DFT results

Compound; Symmetry; Case; Method; Remark; Result; experimental value
BaPtZn3; #36; -; PBEsol; -; θ_D from the mean sound velocity 160.0 K; -
tetragonal WO3; P4/ncc; Li substituting for W, 1 in 8; HSE06; -; "theoretical widest band gap in the vicinity of the Fermi level 2.283 eV; theoretical highest occupied to lowest unoccupied eigenvalue gap 0.000 eV; largest local spin magnetic moment μ_spin 0.807 μB"; undoped WO3 (phase not stated): band gap 2.6 eV (direct)
(110)-oriented ScZr2Bi surface; #63; film 8.3 angstroms in thickness; HSE06; -; theoretical band gap 0.00 eV; -
Li2SnI4; #2; neutral Li_{i} defect, calculated in a cell of 35 atoms; HSE06; -; "theoretical widest band gap in the vicinity of the Fermi level 1.956 eV; theoretical highest occupied to lowest unoccupied eigenvalue gap 0.000 eV"; -
(010)-oriented TiPt2 surface; #71; film 5.7 angstroms in thickness; LDA; doubtful: it includes the strain energy of another functional's geometry; surface energy 3.14 J/m^2; -
(101)-oriented MgGa2Te4 surface; #121; film 5.4 angstroms in thickness; HSE06; -; E_vac − E_VBM 5.99 eV; -
(100)-oriented YFe2GeP surface; #107; film 3.9 angstroms in thickness; PBEsol; -; surface energy 2.04 J/m^2; -
MgV6P4; #187; C_{P} defect (6-fold site), 1 in every 12 substituted; BEEF-vdW; -; average DOS within approximately ±0.4 eV of the Fermi level 0.824 states/eV per atom; -
Mo3VSe8; #187; Cr_{Mo} defect (site 2 of 2), 1 in every 9 substituted; LDA; doubtful: it includes the strain energy of another functional's geometry; substitution energy E_sub 0.82 eV; -
(311)-oriented Ta surface; #229; film 3.5 angstroms in thickness; vdW-DF2; doubtful: it includes the strain energy of another functional's geometry; surface energy 2.17 J/m^2; Ta (Im-3m): mean surface energy 2.5 J/m² (solid-vapor, at the melting point)
Sc2GeN; R-3m; -; TM; -; average DOS within approximately ±0.4 eV of the Fermi level 0.289 states/eV per atom; -
(100)-oriented SrMg2PtGe surface; #107; film 4.4 angstroms in thickness; r2SCAN+SOC; doubtful: it includes the strain energy of another functional's geometry; surface energy 0.96 J/m^2; -
AlB2-type ZrB2; -; Co_{Zr} defect, 1 in every 8 substituted; r2SCAN; -; "average DOS within approximately ±0.4 eV of the Fermi level 0.168 states/eV per atom; spin polarization around the Fermi energy -17.98 %; net spin magnetic moment per cell 2.736 μB; largest local spin magnetic moment μ_spin 2.141 μB"; -
Mn2CoAl; P4mm; Ni substituting for Co, 1 in 8; PBEsol; doubtful; "average DOS within approximately ±0.4 eV of the Fermi level 0.617 states/eV per atom; spin polarization around the Fermi energy 42.78 %; net spin magnetic moment per cell 17.72 μB; largest local spin magnetic moment μ_spin 2.162 μB"; -
Cd3Hg3SeTe5; #156; neutral Se_{i} defect, calculated in a cell of 36 atoms; HSE06; -; "theoretical widest band gap in the vicinity of the Fermi level 0.932 eV; theoretical highest occupied to lowest unoccupied eigenvalue gap 0.932 eV"; -
Sc2SiSe; R-3m; (11-20) surface, 5.7 Å film; LDA; -; average DOS within approximately ±0.2 eV of the Fermi level 0.938 states/eV per atom; -
(11-20)-oriented AlB2-type ScZn2 surface; -; film 6.4 angstroms in thickness; PBEsol; -; surface energy 1.67 J/m^2; -
YScAuAg; #99; -; TM; -; theoretical band gap 0.00 eV; -
La4PtNiPd2; #25; -; r2SCAN+rVV10; -; enthalpy of formation -0.78 eV/atom; -
TiMoSe4; #8; -; r2SCAN+D3(BJ); -; average layer-to-layer distance 6.299 angstrom; -
Ba2MgB2S6; #12; -; PBEsol; -; lowest optical-branch frequency at the BZ center (negative for an imaginary mode) 53.92 cm-1; -
MgIn2As2; -; film with its surfaces parallel to the (10-10) planes, with a thickness of about 10 Å, orientation given in the ordered crystal's own axes; PBEsol; -; "a-axis lattice constant 4.057 angstrom; lattice parameter b 17.20 angstrom; average nearest-neighbor distance 2.694 angstrom; thickness excluding van der Waals radii 10.72 angstrom"; -
(110)-oriented CsUAgSe3 surface; #63; film 4.0 angstroms in thickness; r2SCAN; -; magnetic moment per atom 0.33 μB per atom; -
(11-20)-oriented GaAl2As3 surface; #156; film 6.0 angstroms in thickness; PBEsol+D3(BJ); -; electron affinity (EA) 4.98 eV; -
YSc2Al; P4/mmm; -; BEEF-vdW; -; average DOS within approximately ±0.4 eV of the Fermi level 1.237 states/eV per atom; -
(0001)-oriented trigonal BiF3 surface; -; film 3.6 angstroms in thickness; HLE16; -; electron affinity (EA) 5.46 eV; -
Ni2AlSi3; #20; -; HSE06; -; atomic volume 12.8 Å³/atom; -
Mg2ZrO4; #141; F_{O} defect, 1 in every 16 substituted; r2SCAN0; -; "theoretical widest band gap in the vicinity of the Fermi level 3.884 eV; theoretical highest occupied to lowest unoccupied eigenvalue gap 2.793 eV; net spin magnetic moment per cell 1 μB; largest local spin magnetic moment μ_spin 0.230 μB"; -
Sr2Ag5Zn5; #47; Ca_{Sr} defect (next to 10 Ag and 8 Zn), 1 in every 4 substituted; PBEsol; -; average DOS within approximately ±0.4 eV of the Fermi level 0.436 states/eV per atom; -
(110)-oriented BiNbO4 surface; #36; film 11.3 angstroms in thickness; HSE06; -; theoretical smallest valence-to-conduction band gap at the same k-point 3.960 eV; BiNbO4 (P-1): optical gap 3.36 eV (at an unstated temperature, by diffuse reflectance, on a polycrystal)
ZrTa2MoC3; Cm; -; PBEsol; -; average DOS within approximately ±0.4 eV of the Fermi level 0.332 states/eV per atom; -
Ti3MoNi4Si4; #6; -; SCAN; -; average DOS within approximately ±0.4 eV of the Fermi level 0.590 states/eV per atom; -